DFT results

Q: What does DFT (PBEsol) give for a (010) slab of Y6GeTe3Se2 (C2/m) (6.2 Å film)?
A: The surface formation energy is 0.88 J/m2.

Q: What does rigid-ion Morse (force field) give for a (001) slab of Ca2MgO3 (Immm) (9.8 Å film)?
A: The surface formation energy is 1.51 J/m2.

Q: What does DFT (r2SCAN) give for Fe5CoRh2 (I4/mmm)?
A: The ΔH_f is -0.19 eV per atom.

Q: What does DFT (r2SCAN) give for a (100) slab of PuAl4 (Imma) (4.4 Å film) (remark: not the ground state)?
A: The theoretical bandgap energy is 0.00 eV.

Q: What does rVV10 give for a sheet of Hf2ZrTiTe8 (C2/m) (1 layer)?
A: The cleavage energy is 0.43 J/m2.

Q: What does DFT (LDA) give for Cd replacing Ca in CaFeCoC2 (I-4m2) (1 in 5)?
A: The electronic DOS in a window of about ±0.4 eV centered on the Fermi energy is 0.414 states/eV per atom.

Q: What does PET-OMat-S (machine-learned potential) give for the neutral Y self-interstitial in melilite-type Be2Y2SiO7 (48-atom cell, from the pure elements)?
A: The energy of formation is 7.39 eV.

As measured, RbZn2BO3Cl2 (R32) has an optical gap of 6.26 eV (UV absorption).
Q: What does r²SCAN+D3(BJ) give for RbZn2BO3Cl2 (R32)?
A: The theoretical widest band gap in the vicinity of the Fermi level is 4.401 eV and the theoretical highest occupied to lowest unoccupied eigenvalue gap is 4.401 eV.

Task: estimate the DFT (PBEsol) result for CoCuIn3 (P3m1).
Answer: electronic DOS in a window of about ±0.2 eV centered on the Fermi energy 0.387 states/eV per atom, G_H 48.76 GPa, E_Hill 126.2 GPa, elastic stiffness constant C11 157.9 GPa, elastic stiffness constant C12 80.53 GPa and elastic stiffness constant C13 59.42 GPa

Q: What does r²SCAN+rVV10 give for the neutral Ni self-interstitial in NaNiO6I (P312) (27-atom cell, from the pure elements) (remark: doubtful: it includes the strain energy of another functional's geometry)?
A: The energy of formation is -1.58 eV.

Task: estimate the DFT (LDA) result for a (110) slab of AuInSb (F-43m) (4.7 Å film) (remark: doubtful: it includes the strain energy of another functional's geometry).
Answer: surface formation energy 0.58 J/m2

Q: What does DFT (PBEsol) give for Co substituting for Cu in Cu2MnGeSe4 (I-42m) (1 in 8)?
A: The substitution energy E_sub is 0.98 eV.

Task: estimate the DFT (r2SCAN) result for AuZn5 (P21/m).
Answer: minimum interatomic distance 2.600 Å

Q: What does hybrid DFT (HSE06) give for a (10-10) slab of BaMgCu2 (P63/mmc) (7.8 Å film) (remark: doubtful: it includes the strain energy of another functional's geometry)?
A: The surface formation energy is 0.83 J/m2.

Task: estimate the HISS result for the (100) surface of PdF4 (Fdd2) (13.8 Å film) (remark: doubtful: the k-points may have missed a band edge, or a crossing of bands).
Answer: theoretical bandgap energy 2.52 eV

Q: What does DFT (LDA) give for a (311) slab of L12 AuCu3 (4.5 Å film)?
A: The work function is 4.92 eV.

Q: What does SevenNet-0 (machine-learned potential) give for a neutral Y vacancy in Y3Rh3In2 (P63/mcm) (32-atom cell, from the pure elements)?
A: The energy of formation is 2.63 eV.

Task: estimate the DFT (PBEsol) result for a (100) slab of Ga2PAs (Pca21) (10.2 Å film).
Answer: ionization potential (IP) 4.93 eV

Q: What does HSE12s give for a (100) film of BaAuNiSn2 (about 9 Å thick (on the ordered crystal's own axes))?
A: The electronic DOS in a window of about ±0.2 eV centered on the Fermi energy is 0.586 states/eV per atom.

Q: What does DFT (LDA) give for a neutral Sb vacancy (site 3 of 3) in In6P2AsSb3 (Pmm2) (24-atom cell, from the pure elements) (remark: doubtful: it includes the strain energy of another functional's geometry)?
A: The energy of formation is 2.25 eV.

Task: estimate the r²SCAN+rVV10 result for a (0001) slab of RhAl3 (P63/mmc) (3.9 Å film).
Answer: theoretical bandgap energy 0.00 eV

Task: estimate the HSE12s result for the (001) surface of Ru2Si (C2/m) (5.4 Å film).
Answer: theoretical bandgap energy 0.00 eV

Task: estimate the DFT (r2SCAN) result for a neutral Au-on-Zn antisite defect in Sr2Au3ZnGa4 (P-4m2) (40-atom cell).
Answer: electronic DOS in a window of about ±0.4 eV centered on the Fermi energy 0.426 states/eV per atom

Task: estimate the r²SCAN+rVV10 result for a (001) slab of Mg5Pd6Sn (P2/m) (19.9 Å film).
Answer: work function 4.25 eV